## F3 Na2 O4 S1 V1 in No. 2
r2SCAN+U results
volume: 12.4 Å³/atom

## O5 U1 V1 in No. 57
r2SCAN+U results
volume: 13.2 Å³/atom
observed: volume = 13.12 Å³/atom (diffraction)

## In1 Se3 in No. 1
r2SCAN+rVV10 results
volume: 28.7 Å³/atom

## Cl1 Er1 H2 O2 in No. 11
r2SCAN+rVV10 results
volume: 11.3 Å³/atom
observed: volume = 11.92 Å³/atom (140 K, diffraction)

## L12 LaPb3 in No. 221
DFT (r2SCAN) results
volume: 30.3 Å³/atom
observed: volume = 29.52 Å³/atom (diffraction)

## Fe2 Ge1 O5 in No. 2
r2SCAN+U results
volume: 11.1 Å³/atom

## Bi1 O2 Y2 in No. 139
DFT (r2SCAN) results
volume: 20.2 Å³/atom

## CuCN2 in Cmcm
DFT (r2SCAN) results
volume: 11.0 Å³/atom
observed: volume = 10.86 Å³/atom (diffraction)